First-principles data

MnCoPdNi in Pmm2 was studied in WC, where its net moment equals 1.53 μB per atom.
CuCr2Se4 in Fd-3m was studied in PBE, where its lattice constant a equals 10.40 Å, its density equals 5.713 g/cm³ and its mean distance to the nearest neighbour equals 2.428 Å. As measured, it has a = 10.357 Å (spinel, normal spinel) and a density of 5.818 g/cm³ (spinel, ceramic, X-ray density).
Ga₃AlN₂Sb₂ in Cmm2 was studied in LAK, where its calculated band gap equals 0.00 eV.
ZrO2 in Pbcn was studied in PBEsol, where its volume equals 12.2 Å³ per atom. Experiment gives ZrO2 (P21/c) a volume of 11.88 Å³/atom (diffraction).
Within r²SCAN, ordered Cd₀.₅Zn₀.₅Se in P3m1 is found to have a volume of 25.6 Å³ per atom.
Within HSE06@PBE, ilmenite-type ZnSnO₃ in R-3 is found to have a calculated smallest direct gap of 3.119 eV. In experiments on it, the band gap is 3.7 eV (powder, optical absorption).
Na₅VO₄ in Pmmn was studied in r²SCAN, where its net moment equals 0.20 μB per atom.
zinc-blende BeS was studied in PBE0@PBE, where its calculated smallest direct gap equals 7.531 eV.